Calculated properties

rSCAN gives ordered AlAs0.25Sb0.75 (P3m1) a theoretical band gap of 0.56 eV.

LDA (VWN) predicts that InNaBr4 (P3m1) (under uniaxial strain of -1.5% in the [11-20] direction, other dimensions fixed) (remark: doubtful: the gap is so narrow that the bands may be crossed or inverted) has a theoretical band gap of 0.07 eV.

vdW-DF-C09 gives hexagonal gallium(II) sulfide a theoretical band gap of 1.51 eV. In the lab, it shows a band gap of 2.53 eV.

GW (G0W0@PBE) predicts that ordered AlSe0.5S0.5 (P-6m2) (same cell size and shape as Ga2SeS) has a theoretical band gap of 1.91 eV.

HSE06@PBE gives In2B3N3P2 (Cm) (at a pressure of 5 GPa) a theoretical band gap of 1.22 eV.

GLLB-SC predicts that tetragonal sodium tantalum oxide has a theoretical band gap of 4.57 eV. In experiments on NaTaO3 (orthorhombic, Pnma), the band gap is 4.1 eV (direct).

HSE03 gives InCuCl4 (P2/m) a theoretical band gap of 1.85 eV.

HSE06 predicts that Ruddlesden–Popper Ti3La2Na2O10 has a theoretical band gap of 3.63 eV. As measured, it has a band gap of 3.5 eV (powder).

LDA gives AuMn (Pm-3m) (-0.5% [001] uniaxial strain) a theoretical band gap of 0.00 eV. As measured, unstrained AuMn (phase not stated) has a band gap of 0 eV (metallic, no gap).

LDA (VWN) predicts that NbTaCN (P3m1) has a theoretical band gap of 0.00 eV.

PBE gives NbBiLi2O6 (R-3) (at a pressure of 8 GPa) a theoretical band gap of 1.61 eV.

LDA predicts that AlGaIn4Sb6 (P3m1) has a theoretical band gap of 0.00 eV.

GW (G0W0@PBE) predicts that 3R-molybdenum diselenide has a theoretical band gap of 1.04 eV. When MoSe2 (3-layer polytype, R3m) is measured, the optical gap is 1.4 eV (nanostructure, 2 layers, 4 K, photoluminescence).

HSE06+D3(BJ) gives a sheet of ZnIn2S4 (-1.2% biaxial strain in its plane) a theoretical band gap of 0.15 eV.

PBEsol predicts that thortveitite-type cadmium pyroarsenate (C2/m) (-1.2% [001] uniaxial strain) has a theoretical band gap of 1.63 eV.

PBEsol predicts that Zn2CdMg3O6 (Cm) has a theoretical band gap of 1.51 eV.

HSE06@PBE predicts that an isolated sheet of SnZrN2Cl2 (biaxial in-plane strain ε = +2%) has a theoretical band gap of 2.60 eV.

r2SCAN+D4 predicts that ordered In0.75Ga0.25N (P3m1) has a theoretical band gap of 0.30 eV.

WC gives half-Heusler titanium cobalt antimonide (F-43m) (-2.4% [110] uniaxial strain) a theoretical band gap of 0.95 eV.

r2SCAN predicts that lanthanum orthotellurate (La2TeO6) (R-3) has a theoretical band gap of 4.32 eV. Experimentally, La2TeO6 (P212121) has a band gap of 4.3 eV (powder, diffuse reflectance).

WC gives an isolated sheet of MoTiSe3Te a theoretical band gap of 0.00 eV.

GW (G0W0@PBE) predicts that cubic perovskite STO has a theoretical band gap of 3.31 eV. In experiments on it, the band gap is 3.2 eV (cubic perovskite).

SCAN predicts that NbTaTiN3 (Imm2) has a theoretical band gap of 0.00 eV.

PBE gives ordered AlSb0.5As0.5 (R3m) (-2.4% (0001) biaxial strain) a theoretical band gap of 0.45 eV.

LDA gives CuNi (Cmmm) (at a pressure of 12 GPa) a theoretical band gap of 0.00 eV.

PBEsol gives NiGeS2 (P-3m1) (same cell size and shape as NiPtS2) a theoretical band gap of 0.00 eV.

PBEsol gives ordered Hg0.5Zn0.5S0.5Se0.5 (R3m) a theoretical band gap of 0.17 eV.

vdW-DF-C09 predicts that B2 AgLi (-1% [110] uniaxial strain) has a theoretical band gap of 0.00 eV.

PBE predicts that Al4Ni2TaTi (Pmm2) has a theoretical band gap of 0.00 eV.

HSE06 gives ordered Ge0.5Si0.5S2 (I-4) (+2.4% [110] uniaxial strain) a theoretical band gap of 3.59 eV.

HSE06@PBE gives Al4In3P5As2 (Cm) (under +3.6% shear between [001] and [010]) a theoretical band gap of 1.81 eV.

HSEsol predicts that Sc3TiO6 (P-62m) (on the lattice of Y3TiO6) has a theoretical band gap of 0.00 eV.